| compound | space group | system | method | calculated energy band gap [eV] | experiment |
|---|---|---|---|---|---|
| hexagonal MoP | - | +1.6% uniaxial strain along [11-20], other dimensions held | LDA+SOC | 0.00 | unstrained MoP (P-6m2): band gap = 0 eV (a metal, no gap) |
| ZrMo2SnS8 | P2 | - | HSEsol | 0.00 | - |
| defect chalcopyrite ZnIn2Se4 | - | +2.25% biaxial strain in the (001) plane | hybrid DFT (HSE06) | 1.91 | unstrained ZnIn2Se4 (defect chalcopyrite, I-4): band gap = 1.82 eV (298 K) |
| Pd2GeBi | Cm | -1% uniaxial strain along [100] | DFT (PBE) | 0.00 | - |
| SnZnGe2N4 | #8 | - | HSE06@PBE | 0.67 | - |
| Na3H6NbO7 | R3 | on the lattice of Na3H6VO7 | DFT (PBE) | 4.65 | - |
| Bi2MoO6 | #64 | at 12 GPa | DFT (PBEsol) | 0.00 | Bi2MoO6 (orthorhombic gamma phase (Aurivillius), Pca21) at ambient pressure: band gap = 2.73 eV (powder, UV-Vis diffuse reflectance) |
| hexagonal ZnTe | #186 | +3% biaxial strain in the (0001) plane, other dimensions held | PBE0@PBE | 2.64 | ZnTe (P63mc): band gap = 2.3 eV (nanostructure, micro-photoluminescence of single nanowires at room temperature) |
| cuprite-type Ag2O | - | +1.5% uniaxial strain along [110] | DFT (PBEsol) | 0.00 | unstrained Ag2O (Pn-3m): band gap = 1.2 eV (approximate value) |
| CaTiO3 | R3m | - | GW (G0W0 from PBE) | 4.07 | CaTiO3 (Pnma): band gap = 3.4 eV (ceramic, approximate) |
| Al2CdS4 | #227 | at 1.5 GPa | DFT (PBEsol) | 2.50 | Al2CdS4 (tetragonal, I-4) at ambient pressure: band gap = 4.2 eV (approximate) |
| NbMoS4 | #187 | -1% uniaxial strain along [11-20] | PBE+D3(BJ) | 0.00 | - |